## K2RhO2F (P-3m1, #164)
PBEsol+DMFT results
long-time d-shell moment in the paramagnet (maximum over sites): 0.000 μ_B
largest equal-time local magnetic moment of any d shell: 1.025 μ_B

## InAl3Ga3P4Sb3 (Cm, #8), (001) plane strained biaxially by -1.5%
DFT (r2SCAN) results
calculated E_gap: 0.6 eV

## Zr2InSn (P4/mmm, #123)
DFT-PBEsol results
bulk modulus B_0: 106 GPa

## B-Ta2O5, (001) plane strained biaxially by -0.5%
DFT-PBEsol results
minimum optical phonon frequency ω_min at the Γ point (imaginary modes negative): 81.55 1/cm
average high-frequency dielectric constant: 5.655
orientationally averaged refractive index in the long-wavelength limit: 2.378
experimental value: unstrained Ta2O5 (phase not stated): electronic permittivity = 4.84 (from refractive index squared), refractive index = 2.24 (single crystal, at 514.5 nm)

## MoPt2Al (P4/mmm, #123)
EAM (force field) results
remark: without LO-TO splitting
top zone-centre optical mode: 270 1/cm

## In2Al5As4Bi3 (R3m, #160)
DFT-PBEsol results
bulk modulus B_0: 51 GPa

## Ge2SnSi5 (Cm, #8)
MACE-MPA-0 (machine-learned potential) results
ω_max(Γ) of the simulation cell: 384.5 1/cm
energy relative to the composition-weighted average of GeSi3 and GeSn3 in their Cmme forms: 57.47 meV/atom

## ScNb2Al (P4/mmm)
PET-OMat-S (machine-learned potential) results
bulk modulus B_0: 116 GPa

## In2Al2PSbAs2 (Pm)
DFT-PBEsol results
VRH shear modulus G: 30.92 GPa
aggregate Young's modulus Y (VRH): 79.46 GPa
ω_max(Γ) of the simulation cell: 382.9 1/cm
energy relative to the composition-weighted average of In2Al2PAs3 and In2Al2PSb3 in their Pmm2 forms: 16.25 meV/atom
polycrystalline Poisson's ratio ν (Hill average): 0.285
Vickers hardness (empirical model): 4.669 GPa

## In3Al2As3P2 (R3m, #160)
DFT-PBEsol results
aggregate shear-wave velocity V_S: 2.678 km/s
Θ_D (elastic): 304.5 K

## orthorhombic LaScO3 (Pnma), +0.8% biaxial strain in the (001) plane
evGW0@PBEsol results
calculated E_gap: 7.2 eV
experimental value: unstrained LaScO3 (Pnma): band gap = 6.0 eV (onset of optical conductivity)

## TaNbTi2C2 (P3m1)
DFT (r2SCAN) results
D_calc: 8.087 g/cm3
average nearest-neighbor distance: 2.152 Å
cell length a: 3.079 Å
cell parameter along the c axis: 9.847 Å
⟨d⟩ from the Ti site to its 3 NNs: 2.137 Å